Computed values

- Ba2CuSnO5 [P4/mmm]: r2SCAN+rVV10 D_calc 6.77 g/cm^3, energy above the lowest-energy combination of other phases 42 meV atom⁻¹, atomisation energy per atom 5.15 eV/atom
- monoclinic VW3O6 [Pc, #7]: r2SCAN+U D_calc 10.15 g/cm^3, energy above the lowest-energy combination of other phases 212 meV atom⁻¹
- cubic Mn3AlN [Pm-3m, #221]: r²SCAN D_calc 5.62 g/cm^3, energy above the lowest-energy combination of other phases 236 meV atom⁻¹, atomisation energy per atom 4.03 eV/atom, density of states at the Fermi level 0.23 per eV per atom
- SmCrTeO6 [P-31c]: r2SCAN+U (remark: 4f moments left out) magnetization M 0.00 μ_B/atom
- orthorhombic W3ReB4 [Imm2, #44], non-spin-polarized: r²SCAN compression modulus 363 GPa
- Ti2As [I4/mmm]: r²SCAN shear modulus μ 66 GPa, elastic modulus 171 GPa
- orthorhombic BaCuVSe4 [Ama2, #40]: HSE theoretical bandgap energy 1.44 eV
- L12 TiNi3: the RPA on formation and cohesion (on PBEsol's orbitals) (remark: from hcp Ti) RPA energy of formation ΔE_f -0.43 eV/atom [observed: TiNi3 (hexagonal, P63/mmc): formation enthalpy = -0.3609 eV/atom (298 K)]
- orthorhombic KLi3S2 [Pmn21, #31]: r2SCAN+rVV10 formation energy per atom -1.37 eV/atom
- cubic cesium manganese chloride (CsMnCl3) [Pm-3m, #221]: r2SCAN+U maximum on-site magnetic moment 4.50 μ_B, volume magnetization μ_0M 0.00 T, ferromagnetic stabilization energy relative to the lowest competing magnetic order -31 meV per magnetic atom
- cubic GdYH3 [Fd-3m, #227]: r²SCAN (remark: the magnetic order is undecided) maximum on-site magnetic moment 6.96 μ_B, volume magnetization μ_0M 0.00 T, magnitude of the spin polarization at the Fermi level 0.0 %, ferromagnetic stabilization energy relative to the lowest competing magnetic order -2 meV per magnetic atom
- rhombohedral cesium sodium scandium chloride (Cs2NaScCl6) [R-3m, #166]: r2SCAN+rVV10 magnetization M 0.00 μ_B/atom
- PbFCl-type praseodymium oxychloride [P4/nmm, #129]: the free ion's multiplets effective magnetic moment of the free f ion at 300 K 3.6 μ_B
- tetragonal vanadium pentoxide (V2O5) [I41, #80], non-spin-polarized: r²SCAN volume 23.4 Å^3/atom [observed: V2O5 (Pmmn): volume = 12.65 Å³/atom (diffraction)]
- triclinic CoO(OH)·H2O [P1, #1]: r2SCAN+rVV10 magnetization M 0.00 μ_B/atom
- orthorhombic gold(I) chloride (AuCl) [Cmme, #67]: r2SCAN+rVV10 magnetization M 0.00 μ_B/atom